formula & space group & experiment & functional & volume [Å^3/atom] \\
\hline
Ga$_2$SiAs & P-4m2 & - & DFT-r2SCAN & 22.3 \\
Rb$_4$Li$_6$Mg$_5$H$_7$F$_{13}$ & Pmmm & - & r²SCAN+rVV10 & 11.3 \\
vanadium monoxide (VO) & C2/m & VO (Fm-3m): volume = 8.57 Å³/atom (diffraction) & r²SCAN+U & 10.7 \\
Ag$_4$Mn$_3$O$_8$ & R32 & - & r²SCAN+U & 11.8 \\
CrRu(BO$_3$)$_2$ & R-3 & - & r²SCAN+U & 8.9 \\
BaSr$_3$O$_4$ & R-3 & - & DFT-r2SCAN & 18.2 \\
TiMo2Si6 & Fmmm & - & DFT-r2SCAN & 13.6 \\
Mo$_5$Si$_2$As & Fmmm & - & DFT-r2SCAN & 14.5 \\